[r2SCAN meta-GGA] antiferrodistortive SrTiO3: average volume per atom = 11.9 A^3/atom; vs observed: volume = 11.84 Å³/atom (diffraction)
[r2SCAN+rVV10] Sr2TaO3N (Immm): modulus of rigidity = 88 GPa, Young's modulus (Y) = 221 GPa
[r2SCAN meta-GGA] δ-TaN: ΔE_f = -0.96 eV/atom; vs observed: TaN (phase not stated): formation enthalpy = -252.3 kJ/mol (298 K)
[r2SCAN+rVV10] Zr3TeCl7 (P-3m1) (remark: the magnetic order is undecided): magnetization M = 0.27 μ_B/atom
[optB86b-vdW] tsumoite (BiTe): average volume per atom = 34.7 A^3/atom; vs observed: volume = 33.89 Å³/atom (diffraction)
[r2SCAN+rVV10] LaAg5Cd7 (Imm2): modulus of rigidity = 18 GPa, Young's modulus (Y) = 51 GPa
[r2SCAN meta-GGA] Ag2GeO3 (P212121): ρ = 6.50 g/cm3, energy above the convex hull of competing phases = 15 meV per atom, cohesive energy (E_coh) = 4.00 eV/atom
[r2SCAN+rVV10] Zn2AlO2N (Cmc21), (010) surface: semilocal ionization energy = 6.33 eV, electron affinity E_ea calculated with a semilocal XC functional = 4.24 eV
[r2SCAN meta-GGA] GeIrTe (Pbca): magnetization M = 0.00 μ_B/atom
[r2SCAN+rVV10] ThSbSe (P4/nmm): modulus of rigidity = 41 GPa, Young's modulus (Y) = 107 GPa
[r2SCAN+rVV10] Be2Ge2AsP3 (C2), (0 0 1) surface: E_surf = 1.26 J m⁻²
[r2SCAN meta-GGA] AlCrO3 (R-3), neutral Al vacancy, Al-rich: ΔE_f = 9.52 eV